Computed values

When LiBO2 (P21/c) is measured, the optical gap is 7.56 eV (vacuum-UV transmission cutoff).
Q: What does G0W0 from r2SCAN give for LiBO2 [Pna21]?
A: The least direct gap by G0W0 from r2SCAN is 11.99 eV and the excess of the least direct gap over the band gap by G0W0 from r2SCAN is 0.40 eV.

Task: estimate the G0W0 from r2SCAN result for KYCd2Te4 [P-3m1] (start: r²SCAN).
Answer: least direct gap by G0W0 from r2SCAN 2.37 eV and excess of the least direct gap over the band gap by G0W0 from r2SCAN 0.00 eV

Q: What does G0W0 from r2SCAN give for BaNbO2N [P31] (start: r²SCAN)?
A: The least direct gap by G0W0 from r2SCAN is 3.31 eV and the excess of the least direct gap over the band gap by G0W0 from r2SCAN is 0.21 eV.

Task: estimate the G0W0 from r2SCAN result for ZrScLaBaO₆ [C2/m, monoclinic] (start: r²SCAN).
Answer: least direct gap by G0W0 from r2SCAN 5.72 eV and excess of the least direct gap over the band gap by G0W0 from r2SCAN 0.00 eV

Task: estimate the G0W0 from r2SCAN result for LaTlSe₂ [R3̄m, rhombohedral] (start: r²SCAN).
Answer: least direct gap by G0W0 from r2SCAN 2.95 eV and excess of the least direct gap over the band gap by G0W0 from r2SCAN 0.53 eV

Q: What does G0W0 from r2SCAN give for 1T'''-molybdenum disulphide [P31m, trigonal] (start: r²SCAN)?
A: The least direct gap by G0W0 from r2SCAN is 0.76 eV and the excess of the least direct gap over the band gap by G0W0 from r2SCAN is 0.02 eV.

Task: estimate the G0W0 from r2SCAN result for NaGa₃N₆ [Pmn2₁, orthorhombic].
Answer: least direct gap by G0W0 from r2SCAN 3.78 eV and excess of the least direct gap over the band gap by G0W0 from r2SCAN 0.00 eV

Task: estimate the G0W0 from r2SCAN result for AlGa₃La₂N₆ [P1, triclinic] (start: r²SCAN).
Answer: least direct gap by G0W0 from r2SCAN 3.18 eV and excess of the least direct gap over the band gap by G0W0 from r2SCAN 0.32 eV

Task: estimate the G0W0 from r2SCAN result for PdBe₂Se₃ [P4₂/mmc, tetragonal] (start: r²SCAN).
Answer: least direct gap by G0W0 from r2SCAN 2.09 eV and excess of the least direct gap over the band gap by G0W0 from r2SCAN 0.00 eV

Experimentally, CsCdBr3 (P63/mmc) has an optical gap of 4.1 eV (experimental value quoted from earlier work).
Task: estimate the G0W0 from r2SCAN result for CsNiCl3-type caesium cadmium bromide.
Answer: least direct gap by G0W0 from r2SCAN 5.20 eV and excess of the least direct gap over the band gap by G0W0 from r2SCAN 0.00 eV

Q: What does G0W0 from r2SCAN give for VO2F [P63/m] (start: r²SCAN)?
A: The least direct gap by G0W0 from r2SCAN is 5.26 eV and the excess of the least direct gap over the band gap by G0W0 from r2SCAN is 0.20 eV.

Q: What does G0W0 from r2SCAN give for VTiSrTl₅S₈ [P2, monoclinic] (start: r²SCAN)?
A: The least direct gap by G0W0 from r2SCAN is 2.67 eV and the excess of the least direct gap over the band gap by G0W0 from r2SCAN is 0.09 eV.